Computed values

DFT-PBEsol run on Ca4CI4 in No. 139 finished: E_f = -1.08 eV atom⁻¹
HSE06@PBE run on GeSiO4 in No. 14, uniaxial strain ∥ [001]: -1% finished: calculated Eg (direct) = 4.608 eV
SevenNet-l3i5+D3(BJ) (machine-learned potential) run on SnZrSSe3 in No. 156, +2.4% (0001) biaxial strain finished: volume = 25.3 Å³ per atom
DFT-PBEsol run on MgNaBO3 in No. 15, uniaxial strain ∥ [100]: -1% finished: electron band mass = 0.46 m₀
DFT-r2SCAN run on tetragonal TiPbO3 in No. 99, uniaxial strain ∥ [110]: +0.8% finished: volume = 13.0 Å³ per atom; vs measured: unstrained TiPbO3 (P4mm): volume = 12.66 Å³/atom (90 K, diffraction)
DFT-PBE run on TaHfO4 in No. 14 finished: avg. NN distance at the Ta site (6 neighbors) = 2.051 Å
PBE+D3(BJ) run on W3ReS2Se6 in P3m1 finished: lattice parameter a = 3.231 Å, lattice constant c = 25.25 Å, density = 9.281 g/cm^3, mean nearest-neighbour (NN) spacing = 2.491 Å
DFT-r2SCAN run on Th2SbN2 in I4/mmm, -3% biaxial strain in the (001) plane, other dimensions held finished: density of states N(E) averaged over approximately EF ± 0.2 eV = 0.181 states/eV per atom, strain-induced change in total energy = 30.92 meV/atom, direction-averaged in-plane stress σip (positive for tension) = -7.681 GPa
DFT-PBEsol run on Al4As3Sb in No. 8 finished: volume = 24.4 Å³ per atom
DFT-PBE run on wurtzite CdTe in P63mc, at 1.5 GPa finished: softest optical mode frequency at q = 0 (negative if unstable) = 24.94 cm-1
HSE06@PBE run on Cs2HF in No. 166, uniaxial strain ∥ [0001]: +2.4% finished: calculated Eg (direct) = 4.402 eV
DFT-r2SCAN run on Cu2SrO2 in No. 141, +1% (110) biaxial strain finished: lattice strain Δd/d0 of the (110) planes = -1.308 %
DFT-PBE run on Sn2Rb2O5 in No. 123 finished: softest optical mode frequency at q = 0 (negative if unstable) = 68.40 cm-1
DFT-PBEsol run on zinc-blende AlP in F-43m, -3% biaxial strain in the (110) plane (remark: without LO-TO splitting) finished: highest-frequency Γ mode without LO–TO splitting = 458 cm-1; vs measured: unstrained AlP (F-43m): zone-centre TO phonon = 54.3 meV
DFT (LDA) run on Mo3WC4 in No. 194, -2.4% (0001) biaxial strain finished: density of states N(E) averaged over approximately EF ± 0.4 eV = 0.296 states/eV per atom, strain-induced change in total energy = 28.03 meV/atom, direction-averaged in-plane stress σip (positive for tension) = -19.61 GPa
DFT-PBEsol run on HgCu2SiTe4 in No. 39 finished: E_f = -0.06 eV atom⁻¹
GFN1-xTB (tight binding) run on Co3NiSi8 in Pm-3m, at 12 GPa finished: volume = 13.0 Å³ per atom
DFT-PBE run on Ni3PdGeSi3 in No. 6 (remark: doubtful: it includes the strain energy of another functional's geometry) finished: E_f = -0.43 eV atom⁻¹
DFT-r2SCAN run on Ba2YCu3O8 in P4/mmm, -1% biaxial strain in the (001) plane finished: lattice strain Δd/d0 of the (001) planes = 0.718 %
DFT (LDA) run on SiSn in No. 186 finished: E − E(Pmma) = -184.6 meV/atom
GW (G₀W₀@PBE) run on cassiterite (SnO2) finished: calculated VBM–CBM gap = 2.73 eV; vs measured: band gap = 3.6 eV (tetragonal)
PET-OMAD-S (machine-learned potential) run on BeCdSSe in No. 156 (remark: without LO-TO splitting) finished: highest-frequency Γ mode without LO–TO splitting = 600 cm-1
PET-OMAD-S (machine-learned potential) run on ZrHfO4 in No. 88 finished: volume = 11.0 Å³ per atom
PBE+U run on HfMnHgF7 in No. 63 finished: magnetic moment = 0.48 μB per atom
DFT-PBE run on RhPb in P63/mmc finished: softest optical mode frequency at q = 0 (negative if unstable) = 98.97 cm-1
DFT-PBEsol run on Zn2SSe in No. 156, uniaxial strain ∥ [11-20]: +1.5% finished: directionally averaged hole effective mass (harmonic mean) = 0.358 m₀, strain-induced change in total energy = 1.131 meV/atom, uniaxial normal stress (compression negative) = 1.238 GPa
r²SCAN+D3(BJ) run on GaBNAs in No. 187, keeping the AlBNAs lattice finished: softest optical mode frequency at q = 0 (negative if unstable) = 33.61 cm-1
PW91 run on MoS2, sheet finished: softest optical mode frequency at q = 0 (negative if unstable) = 274.6 cm-1
DFT-PBE run on Nb2LiNaO6 in No. 146, -0.5% (10-10) biaxial strain finished: lattice constant c = 13.93 Å, density = 4.432 g/cm^3, mean nearest-neighbour (NN) spacing = 1.957 Å, minimum first-shell distance around Li = 2.180 Å, longest Li–X distance (X = first-shell neighbor) = 2.283 Å, lattice strain Δd/d0 of the (10-10) planes = 0.337 %
SCAN run on Mo2S3Se, two-dimensional (2D) nanosheet, +1.5% uniaxial strain along the shortest lattice vector, other dimensions fixed finished: electron band mass = 0.43 m₀
DFT-PBEsol run on AlInP2 in No. 156, uniaxial strain ∥ [1-100]: +3% finished: electron band mass = 0.39 m₀
GFN1-xTB (tight binding) run on W2Mo2S5Se3 in Pm finished: volume = 18.0 Å³ per atom